First-principles data

## rhombohedral CaNaSCl in R3m
r2SCAN+rVV10 results
density: 2.265 g/cm³
mean distance to the nearest neighbour: 2.781 Å
lattice constant a: 4.005 Å
lattice constant c: 20.67 Å
mean distance from the Na site to its 3 nearest neighbours: 2.796 Å

## ScBiOS2 in Ima2
PBEsol results
density: 5.998 g/cm³
mean distance to the nearest neighbour: 2.342 Å
lattice constant a: 5.492 Å
lattice constant b: 6.467 Å
lattice constant c: 10.41 Å
mean distance from the Sc site to its 2 nearest neighbours: 2.058 Å

## ZrNbF6 in Fm-3m
r2SCAN results
density: 3.445 g/cm³
lattice constant a: 8.315 Å

## cubic TaNi2In in Fm-3m
r2SCAN results
density: 11.95 g/cm³
mean distance to the nearest neighbour: 2.652 Å
lattice constant a: 6.125 Å
mean distance from the Ni site to its 8 nearest neighbours: 2.652 Å

## tetragonal ordered BaS0.25Se0.75 in P4/mmm
HSE06 results
density: 4.767 g/cm³
mean distance to the nearest neighbour: 3.258 Å
lattice constant a: 4.655 Å
lattice constant c: 13.16 Å
mean distance from the Ba site to its 6 nearest neighbours: 3.291 Å

## monoclinic Rb2HfF4Cl2 in C2/m
r2SCAN results
density: 4.094 g/cm³
mean distance to the nearest neighbour: 2.300 Å
lattice constant b: 6.292 Å
lattice constant c: 5.209 Å
β of the conventional cell: 93.78 °
mean distance from the Hf site to its 4 nearest neighbours: 1.988 Å

## tetragonal Ag2AuIn in P4/mmm
PBEsol results
density: 12.30 g/cm³
mean distance to the nearest neighbour: 2.877 Å
lattice constant a: 4.069 Å
lattice constant c: 4.302 Å
mean distance from the Ag site to its 12 nearest neighbours: 2.933 Å

## orthorhombic Cd2HgZnSe4 in Amm2
r2SCAN results
density: 6.115 g/cm³
mean distance to the nearest neighbour: 2.561 Å
lattice constant a: 4.253 Å
lattice constant b: 8.534 Å
lattice constant c: 12.07 Å
mean distance from the Se site to its 4 nearest neighbours: 2.613 Å

## Sc6As3TeSe2 in C2/m
r2SCAN results
density: 5.057 g/cm³
mean distance to the nearest neighbour: 2.700 Å
lattice constant a: 6.770 Å
lattice constant b: 11.72 Å
lattice constant c: 6.841 Å
β of the conventional cell: 109.3 °

## hexagonal Mn3Co in P63/mmc
PBEsol results
density: 9.152 g/cm³
mean distance to the nearest neighbour: 2.398 Å
lattice constant a: 4.905 Å
lattice constant c: 3.896 Å
mean distance from the Co site to its 12 nearest neighbours: 2.442 Å

## tetragonal K2MoOBr5 in I4mm
HSE06 results
density: 3.426 g/cm³
mean distance to the nearest neighbour: 2.617 Å
lattice constant a: 7.548 Å
lattice constant c: 10.03 Å
mean distance from the K site to its 12 nearest neighbours: 3.710 Å

## tetragonal K2NaInF6 in I4/m
PBEsol results
density: 3.514 g/cm³
mean distance to the nearest neighbour: 2.226 Å
lattice constant a: 5.992 Å
lattice constant c: 8.686 Å
mean distance from the K site to its 12 nearest neighbours: 3.036 Å

## tetragonal BeTe (beryllium telluride) in P42/mnm
r2SCAN results
density: 4.760 g/cm³
mean distance to the nearest neighbour: 2.430 Å
lattice constant a: 6.889 Å
lattice constant c: 4.017 Å
mean distance from the Te site to its 4 nearest neighbours: 2.456 Å
experiment: BeTe (zincblende, F-43m): density = 5.09 g/cm³ (calculated (X-ray) density)

## γ′-Ni3Al in Pm-3m, -1% uniaxial strain along [001]
r2SCAN results
density: 7.709 g/cm³
mean distance to the nearest neighbour: 2.486 Å
shortest distance from Ni to its first shell of neighbours: 2.486 Å
longest distance from Ni to its first shell of neighbours: 2.503 Å
mean transverse strain: 0.384 %
experiment: unstrained Ni3Al (Pm-3m): density = 7.5 g/cm³

## NaInS2 in P-3m1
r2SCAN results
density: 3.977 g/cm³
mean distance to the nearest neighbour: 2.709 Å
lattice constant a: 3.796 Å
lattice constant c: 6.757 Å
mean distance from the In site to its 6 nearest neighbours: 2.645 Å

## Cu2CdSiSTe3 in Cm
r2SCAN results
density: 5.547 g/cm³
mean distance to the nearest neighbour: 2.400 Å
lattice constant a: 8.431 Å
lattice constant b: 8.479 Å
lattice constant c: 7.026 Å
β of the conventional cell: 125.6 °

## trigonal RuCu2Al2 in P3m1
r2SCAN results
density: 6.529 g/cm³
mean distance to the nearest neighbour: 2.461 Å
lattice constant a: 3.999 Å
lattice constant c: 5.181 Å
mean distance from the Ru site to its 11 nearest neighbours: 2.604 Å

## TiNbMoCu in F-43m, +1% biaxial strain in the (001) plane
r2SCAN results
density: 7.978 g/cm³
mean distance to the nearest neighbour: 2.728 Å
shortest distance from Nb to its first shell of neighbours: 2.728 Å
longest distance from Nb to its first shell of neighbours: 2.728 Å
strain normal to the (001) plane: -1.317 %

## orthorhombic KLi2As in Pmmn
HSE06 results
density: 2.281 g/cm³
mean distance to the nearest neighbour: 2.791 Å
lattice constant a: 4.436 Å
lattice constant b: 6.682 Å
lattice constant c: 6.284 Å
mean distance from As to its 6 nearest neighbours: 2.600 Å
experiment: a = 4.458, b = 6.715, c = 6.27 Å (on the paper's own axes)

## monoclinic K4ZnNiSe4 in C2/m
HSE06 results
density: 3.629 g/cm³
mean distance to the nearest neighbour: 2.800 Å
lattice constant a: 10.36 Å
lattice constant b: 7.614 Å
lattice constant c: 7.404 Å
β of the conventional cell: 110.9 °

## hexagonal Mg3BeO4 in P63mc
r2SCAN results
density: 2.912 g/cm³
mean distance to the nearest neighbour: 1.769 Å
lattice constant a: 6.275 Å
lattice constant c: 4.882 Å
mean distance from Be to its 4 nearest neighbours: 1.701 Å
mean distance from Mg to its 4 nearest neighbours: 1.963 Å

## ScAgTe2 in P-3m1
r2SCAN results
density: 6.387 g/cm³
mean distance to the nearest neighbour: 2.968 Å
lattice constant a: 4.214 Å
lattice constant c: 6.900 Å
mean distance from the Te site to its 5 nearest neighbours: 2.977 Å

## monoclinic CdPb5Se6 in C2/m
PBEsol results
density: 8.192 g/cm³
mean distance to the nearest neighbour: 2.927 Å
lattice constant a: 7.392 Å
lattice constant b: 12.75 Å
lattice constant c: 7.404 Å
β of the conventional cell: 109.5 °

## K2CdHgSb2 in P-6m2
r2SCAN results
density: 5.071 g/cm³
mean distance to the nearest neighbour: 3.122 Å
lattice constant a: 4.835 Å
lattice constant c: 10.26 Å
mean distance from the K site to its 12 nearest neighbours: 3.792 Å